HfSnS4 in P-3m1, +1.6% biaxial strain in the (0001) plane, other dimensions held by PBE+D3(BJ) -> lowest optical phonon frequency at Γ (imaginary shown as negative) 23.37 cm^-1
zinc-blende aluminum phosphide in F-43m, no. 216, uniaxial strain ∥ [110]: +1.6%, transverse dimensions constant by PBEsol+D3 -> calculated direct gap Eg,dir 3.237 eV [lab value: unstrained AlP (F-43m): smallest direct gap = 3.6 eV (298 K, at zone centre)]
Sn2GeSi in P-4m2 by r2SCAN -> V/N 27.9 Å³/atom
orthorhombic TiFeH2 in Cmmm, no. 65, relaxed from Cmmm by MACE-MPA-0 (machine-learned potential) -> V/N 7.4 Å³/atom [lab value: TiFeH2 (P2/m): volume = 7.78 Å³/atom (diffraction)]
fluorite-type CoSi2 in Fm-3m, at 4.5 GPa by PET-OMAD-S (machine-learned potential) -> V/N 12.2 Å³/atom [lab value: CoSi2 (Fm-3m) at ambient pressure: volume = 12.87 Å³/atom (diffraction)]
Cd2SSe, sheet by HSE03 (remark: doubtful) -> ionisation energy 5.26 eV
trigonal HfMoC in P31m, no. 157 by PET-MAD-S 1.6 (machine-learned potential) -> bulk modulus K 222 GPa
tetragonal Hg4SSeTe2 in P-42m, no. 111 by PBEsol -> V/N 30.8 Å³/atom
rhombohedral Au3AsS3 in R3c, no. 161, at the lattice parameters of Ag3AsS3 by PBEsol -> lowest optical phonon frequency at Γ (imaginary shown as negative) 29.73 cm^-1, mean high-frequency relative permittivity 12.16, long-wavelength index of refraction (isotropic average) 3.488
cubic KAgGeF6 in F-43m, no. 216 by PET-MAD-S 1.6 (machine-learned potential) -> longitudinal acoustic velocity (polycrystalline average) 4.203 km/s, shear sound speed (polycrystalline) 1.883 km/s, Debye temperature (elastic) 248.6 K
Ag3Zn3Sn2 in Pmm2 by PET-OMAD-S (machine-learned potential) -> bulk modulus K 74 GPa
W2S3Se in P3m1, -1% biaxial strain in the (0001) plane by LDA (VWN) -> calculated direct gap Eg,dir 1.585 eV
monoclinic La2YLuO6 in Pm, no. 6, -2% [001] uniaxial strain by PBE -> longest La–X distance (X = first-shell neighbor) 2.775 Å, average transverse strain 1.337 %
rhombohedral yttrium orthoaluminate (YAlO3) in R-3c, no. 167, 2 GPa by WC -> calculated energy gap 5.07 eV
trigonal InGa3Te4 in P3m1, no. 156 by PET-OMat-S+D3(BJ) (machine-learned potential) -> c44 11.35 GPa, Poisson's ratio from the Hill-averaged bulk and shear moduli 0.253
cubic LaPb2TaO6 in Fm-3m, no. 225 by SevenNet-0 (machine-learned potential) -> V/N 16.5 Å³/atom
rhombohedral SnGe3 in R3m, no. 160 by PBE -> V/N 27.0 Å³/atom
cubic cobalt (Co) in Im-3m, no. 229 by r2SCAN -> V/N 11.0 Å³/atom [lab value: Co (Fm-3m): volume = 11.17 Å³/atom (diffraction)]
orthorhombic TaVCSn in Pmm2, no. 25 by PET-MAD-S 1.6 (machine-learned potential) (remark: without LO-TO splitting) -> top zone-centre optical mode 699 cm^-1
CdMn2ZnTe4 in R3m, -0.8% uniaxial strain along [11-20] by PBE -> largest on-site spin moment 4.295 μB, total energy per atom referenced to zero strain 0.255 meV/atom, tension-positive uniaxial stress -0.311 GPa
hexagonal gold(I) iodide (AuI) in P63mc, no. 186 by LDA -> formation enthalpy -0.12 eV per atom [lab value: AuI (P42/ncm): formation enthalpy = 0.8 kJ/mol (298 K)]
trigonal CdHgTe2 in P3m1, no. 156, -1% [11-20] uniaxial strain by PBEsol -> lowest optical phonon frequency at Γ (imaginary shown as negative) 22.57 cm^-1
trigonal Hf2MoN3 in P-3m1, no. 164 by SevenNet-0 (machine-learned potential) -> modulus of rigidity (Hill average) 36.51 GPa, isotropic Young's modulus in the Voigt–Reuss–Hill (VRH) scheme 104.8 GPa, c11 306.3 GPa, c12 251.6 GPa, c13 240.4 GPa, c33 360.4 GPa
cubic perovskite lead hafnate by PBE -> bulk modulus K 166 GPa [lab value: PbHfO3 (orthorhombic perovskite, Pbam): bulk modulus = 142 GPa]
rhombohedral Na5Cl4Br in R-3m, no. 166, (0001) biaxial strain, ε = -2.4% by LDA -> me* 0.35 m₀
hexagonal NbTi2MoS8 in P-6m2, no. 187, at the lattice parameters of NbW2MoS8 by LDA -> electronic DOS in a window of about ±0.4 eV centered on the Fermi energy 0.398 states/eV per atom
tetragonal SnCdO2 in P4mm, no. 99, at the lattice parameters of SnMgO2 by r2SCAN (remark: doubtful) -> direction-averaged hole mass mh (harmonic mean) 1.098 m₀
tetragonal Ba2HfS4 in I4/mmm, no. 139, (100) biaxial strain, ε = -0.75% by PBE -> total energy per atom referenced to zero strain 1.327 meV/atom, direction-averaged in-plane stress σip (positive for tension) -1.036 GPa
trigonal In2AlAs2Sb in P3m1, no. 156, 2 GPa by PBEsol -> lowest optical phonon frequency at Γ (imaginary shown as negative) 30.63 cm^-1
HfRuVN3 in I4mm by PET-OMat-S (machine-learned potential) -> formation enthalpy -0.76 eV per atom
SiMoN2Br4 in Amm2 by rev-vdW-DF2 -> direction-averaged hole mass mh (harmonic mean) 0.992 m₀
tetragonal ScIrSi3 in I4mm, no. 107, at the lattice parameters of LaIrSi3 by PBE -> electronic DOS in a window of about ±0.2 eV centered on the Fermi energy 0.322 states/eV per atom